Computed values

crystal & space group & case & theory & remark & result & observed \\
\hline
tetragonal lead(II) oxide & - & - & rev-vdW-DF2 & - & bulk modulus 28 GPa & bulk modulus 23.1 GPa (powder, high-pressure X-ray diffraction) \\
CdSn2CuO4 & Imm2 & - & PBE & doubtful & density of states within about 0.2 eV of the Fermi level 0.269 states/eV per atom; largest spin moment on one atom 0.397 μB & - \\
Ge₂As₂Te₅ & P-3m1 & [11-20] axis strained uniaxially by -1.5% & HSE06@PBE & doubtful: the k-points may have missed a band edge, or a crossing of bands & calculated band gap 0.46 eV & - \\
AlFe3O6 & R3 & - & PBE & - & hole mass (harmonic mean over directions) 1.310 m_e; largest spin moment on one atom 3.650 μB & - \\
Li2F & P-3m1 & on the lattice of Ag2F & PET-OMat-S (machine-learned potential) & without LO-TO splitting & top optical phonon 544 cm⁻¹ & - \\
Mn₃Fe₄Co & C2/m & [100] axis strained uniaxially by -2% & PBEsol & - & longest distance from Fe to its first shell of neighbours 2.435 Å; mean transverse strain 0.651 % & - \\
GeZr₂TiO₈ & C2/m & - & PBEsol & - & hole mass (harmonic mean over directions) 1.830 m_e & - \\
boron nitride & Fmm2 & - & LDA & - & volume 8.7 Å³ per atom & BN (F-43m): volume 5.91 Å³/atom (diffraction) \\
BaSrHf2O6 & Imm2 & at 10 GPa & r2SCAN & doubtful: two programs disagree under PBEsol & shortest distance from Ba to its first shell of neighbours 2.614 Å & - \\
ordered Sn₀.₂₅Si₀.₇₅O₂ & P3m1 & - & LDA & - & calculated band gap 3.23 eV & - \\
ordered InP₀.₅As₀.₂₅Sb₀.₂₅ & Cm & - & PET-MAD-S 1.6 (machine-learned potential) & - & lowest optical phonon at the zone centre (negative if imaginary) 43.05 cm⁻¹ & - \\
matlockite-type SrFCl & P4/nmm & - & r2SCAN & - & melting point 1128 K & melting point 1235 K (PbFCl type) \\